Task: estimate the r2SCAN result for SnCdAsP in #5.
Answer: density of states within about 0.4 eV of the Fermi level 0.075 states/eV per atom

Q: What does r2SCAN give for IrBa2N6 in #225?
A: The energy of formation is 1.18 eV per atom.

Q: What does SevenNet-0 (machine-learned potential) give for MgPd2Y3 in #123?
A: The energy of formation is -0.63 eV per atom.

Task: estimate the MACE-MPA-0 (machine-learned potential) result for Lu4SbSe3 in #139.
Answer: shear modulus (Hill average) 35.77 GPa, Young's modulus (Hill average) 93.09 GPa, elastic constant C11 188.9 GPa, elastic constant C12 20.23 GPa, elastic constant C13 23.65 GPa and elastic constant C33 190.5 GPa

Q: What does HSE06 give for Cs2PdS2 in Cmc21 (-2.4% biaxial strain in the (100) plane)?
A: The calculated smallest direct gap is 2.509 eV, the energy relative to the unstrained cell is 7.877 meV/atom and the mean in-plane stress, positive in tension is -1.740 GPa.

Q: What does PET-MAD-S 1.6 (machine-learned potential) give for sodium hexafluorotantalate (NaTaF6) in #132?
A: The bulk modulus is 32 GPa.
In the lab, NaTaF6 (Fm-3m) shows a bulk modulus of 14.47 GPa (high-pressure powder diffraction).

Q: What does PET-OMat-S+D3(BJ) (machine-learned potential) give for In2B2Al3Sb7 in #160?
A: The bulk modulus is 54 GPa.

Q: What does PET-OMat-S (machine-learned potential) give for Sn2PtCu4Ag in #25?
A: The bulk modulus is 109 GPa.